Simulation summary

When Zr4ZnSnC2 (P-6m2) is calculated with r2SCAN, the density of states within about 0.2 eV of the Fermi energy is 0.519 states/eV per atom.

When TaAuAl (I4mm) is calculated with PBEsol, the density of states within about 0.2 eV of the Fermi energy is 0.541 states/eV per atom, the average electron speed at the Fermi level is 4.052 10⁵ m/s, the G_VRH is 62.85 GPa, the VRH-averaged elastic modulus E is 168.5 GPa, the elastic stiffness coefficient c11 is 267.4 GPa and the elastic stiffness coefficient c12 is 125.8 GPa.

We ran LDA on δ′-NbN (P63/mmc) (-0.8% uniaxial strain along [0001]) and found that its density of states within about 0.2 eV of the Fermi energy is 0.205 states/eV per atom, its average electron speed at the Fermi level is 5.008 10⁵ m/s, its strain energy per atom is 1.326 meV per atom and its uniaxial stress σ (positive in tension) is -4.834 GPa.

We ran PBEsol on TiMo2 (P4/nmm) and found that its density of states within about 0.2 eV of the Fermi energy is 1.030 states/eV per atom, its G_VRH is 87.82 GPa, its VRH-averaged elastic modulus E is 230.2 GPa, its elastic stiffness coefficient c11 is 385.5 GPa, its elastic stiffness coefficient c12 is 122.2 GPa and its elastic stiffness coefficient c13 is 126.8 GPa.

When NiAuAgIn (I-4m2) is calculated with PBEsol, the density of states within about 0.2 eV of the Fermi energy is 0.478 states/eV per atom, the average electron speed at the Fermi level is 6.853 10⁵ m/s, the G_VRH is 31.03 GPa, the VRH-averaged elastic modulus E is 86.76 GPa, the elastic stiffness coefficient c11 is 158.7 GPa and the elastic stiffness coefficient c12 is 128.7 GPa.

When Zr4RhIn (P4/mmm) is calculated with HSE06, the density of states within about 0.2 eV of the Fermi energy is 0.512 states/eV per atom.

We ran r2SCAN-L on SrLaAu2P2 (P-3m1) (uniaxially strained by -2.4% along [11-20]) and found that its density of states within about 0.2 eV of the Fermi energy is 0.358 states/eV per atom.

We ran LDA on MoRu4Al3 (P4/mmm) and found that its density of states within about 0.2 eV of the Fermi energy is 0.429 states/eV per atom.

We ran HSE06 on Au2Al (Cmc21) and found that its density of states within about 0.2 eV of the Fermi energy is 0.234 states/eV per atom.

When TaCu (Cmcm) (keeping the TaIr lattice) is calculated with r2SCAN, the density of states within about 0.2 eV of the Fermi energy is 1.101 states/eV per atom, the average electron speed at the Fermi level is 2.531 10⁵ m/s, the direction-averaged Drude plasma frequency is 3.647 eV and the ρ_0λ averaged over transport directions is 11.67 10⁻¹⁶ Ω m².

We ran PBEsol on Ti2Rh (I4/mmm) (-1% equibiaxial strain in (100)) and found that its density of states within about 0.2 eV of the Fermi energy is 0.482 states/eV per atom, its average electron speed at the Fermi level is 4.070 10⁵ m/s, its strain energy per atom is 2.798 meV per atom and its mean in-plane stress σ_∥ (positive = tensile) is -2.985 GPa.

When B2NP (R3m) (+0.75% equibiaxial strain in (0001)) is calculated with SOGGA, the density of states within about 0.2 eV of the Fermi energy is 0.024 states/eV per atom, the strain energy per atom is 1.367 meV per atom and the mean in-plane stress σ_∥ (positive = tensile) is 3.687 GPa.

When TaPt2 (Cmcm) is calculated with PBEsol, the density of states within about 0.2 eV of the Fermi energy is 0.442 states/eV per atom.

We ran r2SCAN on C11b Cr2Al and found that its density of states within about 0.2 eV of the Fermi energy is 0.786 states/eV per atom and its average electron speed at the Fermi level is 2.993 10⁵ m/s.

When ZrPt8 (I4/mmm) (keeping the WPt8 lattice) is calculated with HSE06, the density of states within about 0.2 eV of the Fermi energy is 0.682 states/eV per atom.

When MnSi2 (P4/mmm) is calculated with PBEsol, the density of states within about 0.2 eV of the Fermi energy is 0.772 states/eV per atom, the average electron speed at the Fermi level is 2.478 10⁵ m/s, the spin polarization near the Fermi level is -33.55 %, the G_VRH is 102.5 GPa, the VRH-averaged elastic modulus E is 260.0 GPa and the elastic stiffness coefficient c11 is 261.6 GPa.

When TiAl3 (P63/mmc) is calculated with PBEsol, the density of states within about 0.2 eV of the Fermi energy is 0.616 states/eV per atom, the G_VRH is 72.84 GPa, the VRH-averaged elastic modulus E is 178.9 GPa, the ΔE relative to I4/mmm is 79.03 meV per atom, the Poisson's ratio from the Hill-averaged bulk and shear moduli is 0.228 and the longitudinal wave speed c_L in a polycrystal is 7.744 km s⁻¹. Measurements on TiAl3 (tI8, I4/mmm) find a shear modulus of 93 GPa (polycrystal, average of single-crystal constants). Measurements on TiAl3 (I4/mmm) find a Young's modulus of 215 GPa and a Poisson's ratio of 0.16 (single crystal).

When cubic perovskite SrFeO3 (Pm-3m) is calculated with WC, the density of states within about 0.2 eV of the Fermi energy is 0.209 states/eV per atom, the spin polarization near the Fermi level is -26.96 % and the maximum local spin moment is 2.902 μB. When it is measured, the ordered moment is 2.7 μB (cubic perovskite, for Fe, spiral order, near-stoichiometric oxygen).

When RhNi2Co3 (P4/mmm) is calculated with LDA, the density of states within about 0.2 eV of the Fermi energy is 1.455 states/eV per atom, the spin polarization near the Fermi level is -51.22 % and the maximum local spin moment is 1.669 μB.

We ran PBEsol+SOC on MnCoAl (P4/nmm) and found that its density of states within about 0.2 eV of the Fermi energy is 0.858 states/eV per atom, its maximum local spin moment is 1.351 μB and its largest absolute orbital contribution to an atom's magnetic moment is 0.042 μB.

When Al3N2As (I-4m2) is calculated with r2SCAN, the density of states within about 0.2 eV of the Fermi energy is 0.047 states/eV per atom.

When Hf4BN3 (Pm-3m) is calculated with v2-sregTM, the density of states within about 0.2 eV of the Fermi energy is 0.276 states/eV per atom.

When TaNb2W2Mo (Cmmm) is calculated with PBEsol+SOC, the density of states within about 0.2 eV of the Fermi energy is 0.677 states/eV per atom.

We ran LDA on Ti3ZrRu4 (Pmmm) and found that its density of states within about 0.2 eV of the Fermi energy is 0.287 states/eV per atom.

When SrPt2ZnAl (I-4m2) is calculated with MS0, the density of states within about 0.2 eV of the Fermi energy is 0.407 states/eV per atom.

We ran WC on TiMo4 (R-3m) and found that its density of states within about 0.2 eV of the Fermi energy is 0.541 states/eV per atom.

When Y2Sc2O (P4/mmm) is calculated with LDA, the density of states within about 0.2 eV of the Fermi energy is 1.079 states/eV per atom.

We ran LDA on BaSr3Co2Pd2N2 (Fmmm) (+1% biaxial strain in the (010) plane) and found that its density of states within about 0.2 eV of the Fermi energy is 0.434 states/eV per atom.

We ran PBEsol on KCo2P2 (I4/mmm) and found that its density of states within about 0.2 eV of the Fermi energy is 0.446 states/eV per atom.

We ran r2SCAN on In5Sn (Cmmm) and found that its density of states within about 0.2 eV of the Fermi energy is 0.448 states/eV per atom, its direction-averaged Drude plasma frequency is 9.352 eV and its ρ_0λ averaged over transport directions is 8.186 10⁻¹⁶ Ω m².

We ran LDA on V3Au (Cmmm) and found that its density of states within about 0.2 eV of the Fermi energy is 1.135 states/eV per atom and its average electron speed at the Fermi level is 2.572 10⁵ m/s.

We ran PBEsol on Ti2C (Cmcm) and found that its density of states within about 0.2 eV of the Fermi energy is 0.512 states/eV per atom, its direction-averaged Drude plasma frequency is 3.203 eV and its ρ_0λ averaged over transport directions is 17.31 10⁻¹⁶ Ω m².